* VSSe (P3m1): PBEsol+DMFT computed energy band gap 0.00 eV
* TaAg2In (P4mm): r²SCAN mass density 11.62 g/cm^3, average nearest-neighbor distance 2.916 Å, a-axis length 2.964 Å, c 8.320 Å, average nearest-neighbor distance at the 12-coordinate Ta site 2.960 Å
* InAl4SbAs4 (R3m): HSEsol+SOC volume 24.7 Å3/atom
* W4GeSi7 (P4mm): HSE12s+SOC density of electronic states g(E) within roughly 0.4 eV on either side of the Fermi level 0.077 states/eV per atom
* vanadium diboride (R-3m), +1.6% uniaxial strain along [0001]: PBEsol lowest zone-centre optic mode frequency (negative when imaginary) 278.7 cm^-1
* 3R-ScCuO2, -2.4% uniaxial strain along [0001]: PBEsol energy difference ΔE with respect to the unstrained lattice 7.184 meV per atom, uniaxial stress σ (positive in tension) -7.382 GPa
* baddeleyite-type NbNO (P2_1/c), +1.5% biaxial strain in the (010) plane, other dimensions held: r²SCAN+D3(BJ) static dielectric constant 30.3
* Ge3Pb3C2 (Pmm2): r²SCAN (remark: without LO-TO splitting) ω_max(Γ) 666 cm^-1
* Cd2SnSiSb4 (I-4): HSE06 computed direct gap E_g,dir 0.523 eV, reciprocal of the direction-averaged inverse hole effective mass 0.085 m_e
* MgCd5Te6 (C222): DD-r²SCANH computed direct gap E_g,dir 2.174 eV
* BaSrPBr (R3m): r²SCAN+D3(BJ)-ATM orientationally averaged electronic relative permittivity ε_r,∞ 5.042, long-wavelength refractive index n_∞ averaged over polarisation directions 2.245
* Sc2S (P6_3/mmc): r²SCAN mass density 3.217 g/cm^3, average nearest-neighbor distance 2.626 Å, a-axis length 3.491 Å, c 11.93 Å, average nearest-neighbor distance at the 6-coordinate S site 2.626 Å
* magnesium thioaluminate (P-42m): TM volume 21.3 Å3/atom [measured: MgAl2S4 (Pnma): volume 19.10 Å³/atom (diffraction)]
* CoNiIr4 (P4/mmm): HSE06 density of electronic states g(E) within roughly 0.2 eV on either side of the Fermi level 0.499 states/eV per atom, spin polarization near E_F -6.29 %, largest atomic spin magnetic moment 2.366 μB
* SrLu2S2H4 (I4/mmm): SOGGA Hill shear modulus 59.25 GPa, E_Hill 142.4 GPa, second-order elastic constant C11 164.8 GPa, second-order elastic constant C12 36.72 GPa, second-order elastic constant C13 46.27 GPa, second-order elastic constant C33 130.0 GPa
* hcp elemental silver (P6_3/mmc), -2% biaxial strain in the (11-20) plane: GFN1-xTB (tight binding) (remark: without LO-TO splitting) ω_max(Γ) 175 cm^-1